First-principles data

With PBEsol, we obtain for Cu2SiO3 (Imm2, #44) a volume of 10.6 Å³ per atom.

With r2SCAN, we obtain for LiLa2TaS4O2 (P1, #1) a hole mass (harmonic mean over directions) of 0.818 m_e.

Calculations on NbMoCN (R3m) with PET-OMat-S (machine-learned potential) yield an elastic constant C44 of 109.5 GPa, a Poisson's ratio (Hill average) of 0.311, a longitudinal speed of sound in a polycrystal of 7.000 km/s, a transverse speed of sound in a polycrystal of 3.669 km/s and an elastic Debye temperature of 550.6 K.

With LDA, we obtain for B19 TiPd (Pmma, #51) a density of states within about 0.2 eV of the Fermi level of 1.160 states/eV per atom and a mean Fermi velocity of 3.012 10⁵ m/s.

With r2SCAN+D3(BJ), we obtain for Sr6AgN (C2/m, #12) a volume of 39.2 Å³ per atom.

Calculations on trigonal BaSi2 (P-3m1) with PBEsol yield an elastic constant C33 of 78.84 GPa, an elastic constant C44 of 54.20 GPa, a Poisson's ratio (Hill average) of 0.212, a longitudinal speed of sound in a polycrystal of 5.052 km/s, a transverse speed of sound in a polycrystal of 3.055 km/s and an elastic Debye temperature of 346.2 K. In experiments on BaSi2 (Pnma), the longitudinal speed of sound is 4.1 km/s (measured sound velocity) and the Debye temperature is 260 K.

Calculations on Mg5Y3 (I4/mmm) (on the lattice of Mg5Sc3) with PBEsol yield a density of states within about 0.2 eV of the Fermi level of 0.772 states/eV per atom.

Calculations on CaPtP (I41md, #109) with r2SCAN yield a phonon-limited resistivity at 300 K of 30.4 μΩ cm.

Calculations on Ge7C (Cm, #8) (cell parameters taken from Si7C) with r2SCAN yield a lowest optical phonon at the zone centre (negative if imaginary) of 33.73 cm⁻¹.

With r2SCAN, we obtain for TiPd2 (Immm, #71) a volume of 15.2 Å³ per atom.

Calculations on CsLuSeTe (R3m, #160) with PET-OMat-S (machine-learned potential) yield a bulk modulus of 31 GPa.

With r2SCAN+rVV10, we obtain for CuSnSeS2 (C2/m, #12) a density of states within about 0.2 eV of the Fermi level of 0.445 states/eV per atom.

Calculations on BaLa2Ru (R3m, #160) with BLYP (remark: doubtful: it includes the strain energy of another functional's geometry) yield a formation energy of -0.29 eV per atom.

Calculations on Al3PAsSb (P3m1, #156) (+0.8% biaxial strain parallel to (11-20)) with HSE06 yield a theoretical smallest direct gap of 1.287 eV.

Calculations on wurtzite CdO with HSE06 yield a theoretical smallest direct gap of 1.105 eV. As measured, CdO (rock salt, Fm-3m) has a smallest direct gap of 2.3 eV.

Calculations on CuCN2 (Cmcm) (on the lattice of NiCN2) with PBEsol yield a mean distance to the nearest neighbour of 1.435 Å and a mean distance from the Cu site to its 6 nearest neighbours of 2.056 Å.